| Compound | Symmetry | Case | Functional | Remark | Result | expt. |
|---|---|---|---|---|---|---|
| NbW2MoS8 | P3m1 | +2.4% uniaxial strain along [1-100], other dimensions held | HSE12 | - | computed band-gap energy 0.00 eV | - |
| BaAuSeF | P4/nmm, tetragonal | - | PBEsol | without LO-TO splitting | highest Γ-point phonon frequency 254 cm-1 | - |
| BaCu2Se2 | Pnma | - | evGW@r2SCAN | - | computed band-gap energy 1.28 eV | band gap = 1.63 eV (diffuse reflectance) |
| Y4CdAuZn2 | Pmm2, orthorhombic | (100) in-plane biaxial strain of +0.75% | PBEsol | - | computed band-gap energy 0.00 eV | - |
| Hf2CoCu3Al2 | P3m1, trigonal | +1.6% [11-20] uniaxial strain | PBEsol | - | near-Fermi-level density of states (DOS, window half-width ≈ 0.2 eV) 0.534 states/eV per atom; strain energy Es 2.369 meV per atom; axial stress under uniaxial loading (tensile positive) 3.250 GPa | - |
| Ba2MgAg3Sn4 | P-4m2 | - | r2SCAN | - | length of lattice vector a 4.769 angstrom; c 12.02 angstrom; mass density 6.666 g/cc; mean nearest-neighbor separation 2.995 angstrom | - |
| Cs2Eu2AsSb | P4mm, tetragonal | - | HSE06 | doubtful: it includes the strain energy of another functional's geometry | formation enthalpy -0.90 eV/atom | - |
| Zr5Al2Si3 | R-3m, rhombohedral | - | PET-OMat-S (machine-learned potential) | - | formation enthalpy -0.43 eV/atom | - |